hexagonal molybdenum phosphide by GGA-PBE => a 3.242 Å, c lattice constant 3.193 Å, ρ_calc 7.250 g cm⁻³, average nearest-neighbor distance ⟨d_NN⟩ 2.460 Å, minimum distance from Mo to its nearest neighbors 2.460 Å, d_max from Mo to its first coordination shell 2.460 Å; vs observed: a = 3.23, c = 3.207 Å (WC type, hexagonal), density = 7.2 g/cm³ (X-ray)
GaAlO3 (R3c, No. 161), +1% uniaxial deformation along [0001] by GGA-PBEsol (remark: doubtful) => stress along the uniaxial loading direction (positive for tension) 3.523 GPa
beryllium oxide (P42/mnm, No. 136) by r²SCAN (remark: doubtful: it includes the strain energy of another functional's geometry) => E_form -2.91 eV atom⁻¹; vs observed: BeO (P63mc): formation enthalpy = -3.103 eV/atom (298 K)
Ni2Fe4C (Fd-3m, No. 227) by GGA-PBE => net magnetic moment μ 1.47 Bohr magnetons per atom
Ga4PAs2Sb (Cm, No. 8) by PET-OMat-S (machine-learned potential) => E_form -0.27 eV atom⁻¹
AgLiCl2 (R-3m, No. 166) by HSE06@PBE => computed energy band gap 4.15 eV
BVCSn (R3m) by LDA => electronic DOS in a window of about ±0.2 eV centered on the Fermi energy 0.570 states/eV per atom, Fermi-surface average of v_F 2.264 10⁵ m/s
Rb4HCl3 (P4/mmm, No. 123), -0.5% equibiaxial strain in (100) by GGA-PBEsol => energy relative to the unstrained structure 0.245 meV/atom, mean in-plane normal stress in the tension-positive convention -0.145 GPa
ZrSSe (P3m1, No. 156) by optB88-vdW (remark: without LO-TO splitting) => maximum zone-center phonon frequency (no LO-TO splitting) 307 1/cm
AlBAs2 (P-4m2, No. 115) by GGA-PBE => elastic Debye temperature θ_D 475.2 K
PbCaTi2O6 (I-42m) by GGA-PBE => cell volume per atom 12.1 Å³ per atom
GaSbP2 (Ima2, No. 46), with the lattice vectors of GaAlP2 by GGA-PBEsol => electronic DOS in a window of about ±0.4 eV centered on the Fermi energy 0.368 states/eV per atom
Pb4C3Ge (P-4m2, No. 115) by PET-OMat-S (machine-learned potential) => G_H 30.08 GPa, modulus of elasticity (Hill average) 77.93 GPa, C11 109.9 GPa, C12 33.41 GPa, C13 49.79 GPa, C33 86.36 GPa
Mo2W (C2/m, No. 12) by GGA-PBEsol => electronic DOS in a window of about ±0.2 eV centered on the Fermi energy 0.543 states/eV per atom
NbTi3O8 (Cmmm) by r²SCAN (remark: doubtful) => electronic DOS in a window of about ±0.4 eV centered on the Fermi energy 0.355 states/eV per atom
aluminium phosphate (I-4, No. 82) by LDA => bulk modulus B 20 GPa; vs observed: AlPO4 (berlinite, P3121): bulk modulus = 36 GPa (single crystal, isothermal, K' assumed 4, diamond anvil cell XRD)
rock-salt tin(II) telluride (Fm-3m, No. 225) by GGA-PBEsol => cell volume per atom 31.1 Å³ per atom; vs observed: volume = 31.45 Å³/atom (diffraction)
ferroelectric lithium niobate, +0.75% equibiaxial strain in (0001) by GGA-PBE => cell volume per atom 11.0 Å³ per atom; vs observed: unstrained LiNbO3 (R3c): volume = 10.62 Å³/atom (300 K, diffraction)
W3MoSe8 (Pmm2) by PBE+D3(BJ) => a 3.277 Å, unit-cell edge length b 12.76 Å, c lattice constant 5.677 Å, ρ_calc 8.951 g cm⁻³, average nearest-neighbor distance ⟨d_NN⟩ 2.531 Å, minimum distance from Se to its nearest neighbors 2.527 Å
ScInO3 (R-3, No. 148) by GGA-PBEsol => bulk modulus B 177 GPa
W2NbSi6 (C222, No. 21) by PET-MAD-S 1.6 (machine-learned potential) => bulk modulus B 189 GPa
ordered GaTe0.5Se0.5 (P4/mbm, No. 127) by PET-MAD-S 1.6 (machine-learned potential) => cell volume per atom 26.6 Å³ per atom
Cd2SSe (P-6m2), -1.2% biaxial strain in the (0001) plane by PBEsol+D3(BJ) (remark: without LO-TO splitting) => maximum zone-center phonon frequency (no LO-TO splitting) 234 1/cm
TeMoO6 (P4/mbm, No. 127) by MACE-MPA-0 (machine-learned potential) (remark: without LO-TO splitting) => maximum zone-center phonon frequency (no LO-TO splitting) 989 1/cm